First-principles data

Task: estimate the HSE06+D3 result for Ba2 Cu2 S5 Zr1 (space group C2/m).
Answer: magnetic moment 0.00 μB per atom

Q: What does DFT (r2SCAN) give for a (110) slab of antiperovskite Ce3AlN?
A: The surface energy per unit area is 1.15 J m-2.

Task: estimate the DFT (r2SCAN) result for the (110) surface of Ba2Sc2O5 (space group Ima2) (on: cation) (remark: with the H2O and NH3 split).
Answer: adsorption energy difference (H2O minus NH3) at a metal or metalloid cation site -0.91 eV

Q: What does DFT (r2SCAN) give for a (001) slab of As4 Fe1 Ni1 (space group P21/c)?
A: The WF is 5.11 eV.

Task: estimate the r2SCAN, against HSE06's band edges result for Pd on Cu's site in Cu2HgSiS4 (space group Pmn21).
Answer: acceptor level position above Ev 1.06 eV, depth of the defect's deepest level from the nearer band edge 0.57 eV, defect emission peak energy 0.90 eV and classical capture barrier height in the configuration coordinate diagram 1.21 eV

Task: estimate the r2SCAN+rVV10, with faces that a learned potential relaxed and DFT didn't result for Hg1 Li2 Se4 Si1 (space group Pmn21).
Answer: energy of formation of a 5 nm nanocrystal based on surface slabs optimised with an ML potential instead of DFT -0.752 eV/atom

Q: What does DFT (r2SCAN) give for Cu2 S2 Se2 Sn1 Zn1 (space group Fmm2)?
A: The density is 5.18 g cm⁻³, the formation energy ΔEcp relative to the most competing phases is 22 meV/atom and the cohesive energy is 3.44 eV/atom.

Q: What does DFT (r2SCAN) give for CsIn3O5 (space group Pnma)?
A: The modulus of elasticity in shear is 35 GPa and the Young's modulus (Y) is 92 GPa.

Task: estimate the RPBE result for the (10-10) surface of Sc3GaN2 (space group P63/mmc) (remark: on (10−10), next to Sc).
Answer: dissociative adsorption barrier of gas-phase H2 (RPBE) 0.34 eV and RPBE transition-state energy for H2 dissociation 0.34 eV

Q: What does r2SCAN+rVV10 give for Al2 Se6 Zn3 (space group R3)?
A: The bulk modulus B is 49 GPa.

Q: What does DFT (r2SCAN) give for Cu3 Pb1 (space group Pmmn)?
A: The formation enthalpy is 0.18 eV/atom.

Q: What does derived from HSE06, and from the study of doping limits (r2SCAN, against HSE06's band edges) give for ordered Cd0.5Zn0.5SiAs2 (space group I-4)?
A: The energy span from the hole-doping limit to the electron-doping limit is 1.38 eV.

Q: What does the study of adsorption in HSE06+D4 (starting from r2SCAN's structures) give for the (01-12) surface of ScTi2N3 (space group P-3m1)?
A: The E_ads(Cl) from HSE06+D4 is -1.988 eV.

Task: estimate the r2SCAN+rVV10 result for Ga3 Ir1 Y2 (space group Pmc21).
Answer: formation enthalpy -0.84 eV/atom

Q: What does HSE06 with spin-orbit coupling give for Ba4 O1 Rb1 Sb3 (space group I4/mcm)?
A: The calculated band gap Eg is 1.51 eV.

Task: estimate the DFT (r2SCAN) result for a (211) slab of Cu2 S4 Ti1 (space group Imma).
Answer: WF 5.73 eV

Task: estimate the DFT (r2SCAN) result for Cd2 Ge1 P4 (space group Pnma).
Answer: formation enthalpy -0.15 eV/atom

Task: estimate the DFT (r2SCAN) result for Ca1 Hf1 N2 (space group I41/amd).
Answer: cell volume per atom 12.9 Å3/atom

Task: estimate the RPBE result for a (211) slab of Au3 Cs4 (space group I-43d) (remark: relaxed again to an a axis 8% longer than its try's).
Answer: DFT-RPBE adsorption energy E_ads of H 0.23 eV

Q: What does DFT (r2SCAN) give for Si_i in ordered TiGe0.125Si0.875 (space group P-1)?
A: The Si binding energy (one added atom) is -3.67 eV, the effective volume of one added silicon atom is 17.7 Å3 and the Si-induced change in net cell magnetic moment (one atom added) is 0.00 μB.

Q: What does r2SCAN+rVV10 give for Ag1 As1 Ga2 Se2 (space group I-4m2)?
A: The cell volume per atom is 23.9 Å3/atom.

Q: What does DFT (r2SCAN) give for a (12-1) slab of Cu8 Li3 (space group P-1)?
A: The surface energy per unit area is 1.19 J m-2.

In the lab, LiBO2 (P21/c) shows an optical gap of 7.56 eV (vacuum-UV transmission cutoff).
Q: What does hybrid DFT (HSE06) give for γ-lithium metaborate?
A: The calculated band gap Eg is 9.21 eV.

Task: estimate the DFT (r2SCAN) result for Au5 Hg8 (space group I-43m).
Answer: cell volume per atom 20.6 Å3/atom